First-principles data

## AlGaO₃ (Cm, monoclinic)
r2SCAN+rVV10 results
computed smallest direct gap: 3.716 eV
measured: AlGaO3 (alloy, R-3c): band gap = 6.45 eV (film, XPS energy-loss onset)